Cs2GeI6Pb in Pmc21 | LDA | formation energy -1.2 eV/atom
Sc2InGaO6 in R3 | r2SCAN0 | calculated band gap 6.1 eV
ClGePSn in R3m, (11-20)-oriented surface, film thickness 5.9 Å | PET-OMAD-S (machine-learned potential) | surface energy 0.5 J/m2
CdHg4SeTe4 in R3m | PBEsol | lattice constant a 4.553 Å | lattice constant c 55.62 Å | density 7.504 g/cm³ | mean distance to the nearest neighbour 2.766 Å | shortest distance between two atoms 2.657 Å
CdMgO3Zn in P3m1, (11-20)-oriented surface, film thickness 6.3 Å | r2SCAN | electron affinity 4.0 eV
Si5Sn in P2/m, neutral O interstitial defect (O(i)), supercell of 24 atoms, under tin-rich conditions | PBE (remark: doubtful) | formation energy -3.1 eV
HfSi4Ti in Amm2, (010)-oriented surface, film thickness 3.6 Å | r2SCAN | work function 4.6 eV
GeSb2SeTe3, sheet | PBE (remark: doubtful) | ionization potential 5.8 eV
NaCl-type magnesium selenide | PBEsol | hole mass (harmonic mean over directions) 0.341 m_e | shear modulus (Hill average) 44.58 GPa | Young's modulus (Hill average) 109.0 GPa | elastic constant C11 127.9 GPa | elastic constant C12 34.36 GPa | elastic constant C44 43.18 GPa
zincblende indium nitride | PBEsol | volume 15 Å³/atom [observed: InN (P63mc): volume 15.39 Å³/atom (diffraction)]
O4RuTi in Cmmm | PBE | lattice constant a 6.550 Å | lattice constant b 6.664 Å | lattice constant c 2.971 Å | density 5.454 g/cm³ | mean distance to the nearest neighbour 1.972 Å | mean distance from Ru to its 6 nearest neighbours 1.993 Å
BGaP2 in R3m, neutral Cu interstitial defect (Cu(i)), +1.6% biaxial strain in the (0001) plane (cubic {111}), 28-atom supercell | LDA | calculated gap between filled and empty levels 0.000 eV
InGaAlAs3 in P3m1, neutral As-on-In antisite, 24-atom cell, from the pure elements | RPBE+D3 (remark: doubtful: it includes the strain energy of another functional's geometry) | formation energy 1.4 eV
AsB6N3P2 in Cm, Ge dopant on a P site (Ge(P)) (site 2 of 2), substituted fraction x = 1/4 | PBEsol | substitution energy 2.1 eV
BiNiPdSb in P3m1 | PET-OMat-S (machine-learned potential) | shear modulus (Hill average) 27.58 GPa | Young's modulus (Hill average) 75.10 GPa | elastic constant C11 120.1 GPa | elastic constant C12 71.67 GPa | elastic constant C13 77.95 GPa | elastic constant C33 118.6 GPa
MoReS4 in Pmma, 2D slab, layer count 3 | PBE+D3(BJ) | cleavage energy 0.6 J/m2
MoSeTe in P-6m2, Nb substituting for Mo (next to 6 Se), 1 in 8 | vdW-DF-C09 (remark: doubtful) | net spin moment of the cell 0.320 μB | largest spin moment on one atom 0.065 μB
Ga4NP3 in P-43m, Si dopant on a N site (Si(N)), substituted fraction x = 1/4 | PBE | lattice constant a 5.332 Å | mean distance from the doped site to its 4 nearest neighbours 2.420 Å | change in volume per atom 3.722 %
AgInBi in Imm2, (010) surface, 6.3 Å film | PBEsol | surface energy 0.6 J/m2
CuPt-ordered Ga2AsSb in R3m | r2SCAN (remark: doubtful) | density of states within about 0.2 eV of the Fermi level 0.011 states/eV per atom
IrO8Ru3 in C2/m, neutral missing Ru atom (v(Ru)) (site 2 of 2), 24 atoms per supercell | PBEsol | density of states within about 0.4 eV of the Fermi level 0.624 states/eV per atom
zinc-blende ZnSe in F-43m | HSE06 | calculated smallest direct gap 2.289 eV [observed: band gap 2.82 eV]
SnSi3 in P3m1, Sb substituting for Sn, 1 in 9 | PBE0 | largest spin moment on one atom 0.038 μB
galena (lead sulfide) | PET-OMat-S (machine-learned potential) | formation energy -0.6 eV/atom [observed: formation enthalpy -0.52 eV/atom (galena, 298 K)]
In2N4ScY in Pmm2 | PET-MAD-S 1.6 (machine-learned potential) | shear modulus (Hill average) 102.1 GPa | Young's modulus (Hill average) 258.1 GPa | Poisson's ratio (Hill average) 0.264 | longitudinal speed of sound in a polycrystal 6.829 km/s | transverse speed of sound in a polycrystal 3.868 km/s | elastic Debye temperature 548.0 K
CdSe2TeZn2 in P3m1 | PBE | formation energy -0.6 eV/atom
Hf3ScGa2Al2 in C2/m | MACE-MPA-0 (machine-learned potential) | volume 19 Å³/atom
CoNiSi4 in R-3m, neutral Co-on-Ni antisite, 48-atom cell | PBE | density of states within about 0.4 eV of the Fermi level 0.221 states/eV per atom
brucite MgH2O2 in P-3m1 | r2SCAN+D3(BJ) | hole mass (harmonic mean over directions) 1.327 m_e
LaScTe in P4/nmm | r2SCAN | formation energy -1.1 eV/atom
copper germanium selenide (Cu2GeSe3) in Cc, (010)-oriented surface, film thickness 11.9 Å | r2SCAN | surface energy 0.4 J/m2
indium bismuthide (InBi) in P63/mmc, (10-10)-oriented surface, film thickness 10.8 Å | PET-MAD-S 1.6 (machine-learned potential) | surface energy 0.4 J/m2